Formula  Space group  System  Theory  Result  experiment
TiHfPb2O6  Fm-3m  -  DFT (r2SCAN)  harmonic average of the effective mass of holes over crystal directions 0.469 m_e  -
CuNi2Mn  Cmmm  -0.5% uniaxial strain along [100]  DFT (LDA)  V/N 10.5 Å^3/atom  -
alpha-quartz-type CO2  -  at 7.5 GPa  SevenNet-l3i5+D3(BJ) (machine-learned potential)  V/N 7.2 Å^3/atom  CO2 (Pa-3) at ambient pressure: volume = 14.82 Å³/atom (150 K, diffraction)
Cu4SSeTe2  P3m1  -  MACE-MPA-0 (machine-learned potential)  elastic constant C44 12.64 GPa; isotropic Poisson ratio (VRH) 0.400; aggregate compressional wave velocity V_P 3.528 km/s; v_t (polycrystal) 1.439 km/s; Θ_D (elastic) 171.9 K  -
InGaAlAs3  P3m1  -  GFN1-xTB (tight binding)  lowest zone-center optical phonon frequency (negative if imaginary) 13.90 cm⁻¹  -
W4S3Se4Te  Cm  -0.8% uniaxial strain along [010]  GFN1-xTB (tight binding)  harmonic average of the effective mass of holes over crystal directions 1.070 m_e; elastic strain energy 0.718 meV/atom; uniaxial stress (+ tensile, − compressive) -1.610 GPa  -
PtNiCo2  I4/mmm  -  revPBE  mean density of states in a window of roughly ±0.2 eV centred on E_F 1.093 states/eV per atom; ⟨v_F⟩ 3.083 10⁵ m/s; spin polarisation near the Fermi level -71.28 %; largest on-site spin moment 1.870 μ_B  -
BiIn  P63/mmc  -  revPBE  calculated E_gap 0.00 eV  -
Al4GaP4As  R3m  -  DFT (LDA)  harmonic average of the effective mass of holes over crystal directions 0.309 m_e  -
BiAgCd2O4  Pmc21  -  DFT-PBE  V/N 16.9 Å^3/atom  -
Ag2CuAl  P4/mmm  at 16 GPa  DFT-PBEsol  V/N 13.5 Å^3/atom  -
rutile NbO2  -  -  DFT-PBE  mean density of states in a window of roughly ±0.2 eV centred on E_F 0.530 states/eV per atom  -
KLaO2  P63/mmc  -  SevenNet-0 (machine-learned potential)  formation energy from the elements -2.50 eV atom⁻¹  -
PdCoFe2B2  Cm  -  SevenNet-0 (machine-learned potential)  bulk elastic modulus 223 GPa  -
Mo3TaS5Se3  Pm  -1.5% uniaxial strain along [001]  PBE+D3(BJ)  lattice constant a 5.610 Å; lattice parameter b 3.239 Å; c 12.06 Å; density ρ 6.562 g cm⁻³; average nearest-neighbor distance 2.439 Å; distance from sulfur to the closest atom in its first coordination shell 2.405 Å  -
PrPtGa3  I-4m2  -  DFT-PBEsol  mean density of states in a window of roughly ±0.2 eV centred on E_F 1.856 states/eV per atom; spin polarisation near the Fermi level 73.72 %; largest on-site spin moment 2.061 μ_B  -